Ga2InN4Y in #160 by optB88-vdW (remark: doubtful) -> hole effective mass (harmonic mean over directions) 0.788 m₀
Fe7Pd in #65, -1% uniaxial deformation along [100] by GGA-PBE -> DOS within ~0.2 eV of EF 0.915 states/eV per atom, spin polarization near EF 7.52 %, max. atomic spin moment ms 2.678 Bohr magnetons, energy difference ΔE with respect to the unstrained lattice 0.396 meV per atom, uniaxial stress (+ tensile, − compressive) -1.149 GPa
Nb3TiO8 in P2/m, +1.5% uniaxial strain along [001] by MACE-MPA-0 (machine-learned potential) -> average volume per atom 11.9 Å^3/atom
Ba2CaO9Ti3 in #65 by GGA-PBEsol -> θD^el 626.8 K
CoPd in #187 by GGA-PBE (remark: doubtful) -> DOS within ~0.2 eV of EF 1.082 states/eV per atom
NiO in R-3m, +2% biaxial strain in the (11-20) plane by GGA-PBEsol (remark: doubtful) -> CBM effective mass 0.94 m₀
SbSe4V, nanosheet, uniaxial strain εyy = -0.8%, y in-plane and ⊥ shortest lattice vector by GGA-PBE (remark: doubtful) -> spin polarization near EF 39.96 %
ordered BaZr0.5Ti0.5O3 in #123, initial structure: P4/mmm by GGA-PBEsol -> computed minimum direct band gap 1.989 eV
ordered Hg0.5Zn0.5S0.75Se0.25 in #156, ε_biax = -1.2% in the (11-20) plane by GGA-PBE -> energy difference ΔE with respect to the unstrained lattice 1.977 meV per atom, average in-plane stress (σxx + σyy)/2 (tensile > 0) -1.033 GPa
Pt3V in #221 by GGA-PBEsol -> bulk elastic modulus 274 GPa
ordered Si0.5Ge0.5 in #156 by GGA-PBEsol (remark: without LO-TO splitting) -> maximum zone-center phonon frequency (no LO-TO splitting) 478 cm^-1; vs experiment: Si0.5Ge0.5 (diamond-type random alloy, Fd-3m): highest zone-centre phonon = 490 cm⁻¹ (film, 300 K, Raman scattering)
fluoroperovskite CaCsF3 by HSE06@PBE -> computed band gap 9.41 eV
Cd5HgTe6 in #12 by GGA-PBE -> DOS within ~0.4 eV of EF 0.213 states/eV per atom
C2K2O6Zn in #166 by GGA-PBEsol -> static dielectric constant ε0 8.7
Mg2GeZnS4 in P4mm by r²SCAN -> heat of formation -1.03 eV atom⁻¹
ordered MgScAl0.5Ga0.5O4 in #6, +0.8% uniaxial deformation along [100] by LDA (remark: doubtful) -> hole effective mass (harmonic mean over directions) 2.232 m₀
AlCu2O4Sc in #164 by vdW-DF-C09 -> computed minimum direct band gap 2.294 eV
Co2FeNi in #99 by WC -> computed band gap 0.00 eV
CoNiSi2 in #31 by LDA -> a-axis length 3.122 Å, unit cell dimension b 5.133 Å, cell length c 5.682 Å, calculated density 6.340 g/cm3, mean nearest-neighbour distance 2.239 Å, shortest Co–neighbor distance in the first coordination shell 2.252 Å
Al5Au4Sn3 in #111 by r²SCAN+SOC (remark: doubtful: it includes the strain energy of another functional's geometry) -> heat of formation -0.30 eV atom⁻¹
BaNb2O6Pb in #123 by GGA-PBEsol -> calculated density 7.814 g/cm3, mean nearest-neighbour distance 2.191 Å, a-axis length 4.051 Å, cell length c 8.111 Å, average Nb-site bond length (6 nearest neighbors) 2.026 Å
ordered Zn0.5Cd0.5Sc2Se4 in #5 by PET-MAD-S 1.6 (machine-learned potential) -> bulk elastic modulus 27 GPa
Mg5O6Zn in #12, ε_biax = -0.75% in the (010) plane by rigid-ion Morse (force field) -> average volume per atom 9.4 Å^3/atom
Al7IrPt4 in #10, under 16 GPa by GGA-PBEsol -> DOS within ~0.4 eV of EF 0.310 states/eV per atom